LuOCl (R-3m): calculated and measured properties

### Formation energy
| source | value | notes |
|---|---|---|
| r2SCAN+rVV10 | -3.455 eV/atom | calculated |
| HSE06 | -3.216 eV/atom | calculated |
| rev-vdW-DF2 | -3.234 eV/atom | calculated |
| r2SCAN | -3.387 eV/atom | calculated |
| PBE | -3.05 eV/atom | calculated |
| optB86b-vdW | -3.263 eV/atom | calculated |
| HSE06+D3 | -3.319 eV/atom | calculated |
| r2SCAN+D4 | -3.443 eV/atom | calculated |
| measured | -987.3 kJ/mol, or -3.411 eV/atom | formation enthalpy, solution calorimetry in 1.000 N HCl |
| measured | -976.9 kJ/mol, or -3.375 eV/atom | formation enthalpy, powder, average of published experimental values |
| measured | -981 kJ/mol, or -3.39 eV/atom | formation enthalpy, powder, 298 K, oxide melt drop solution calorimetry |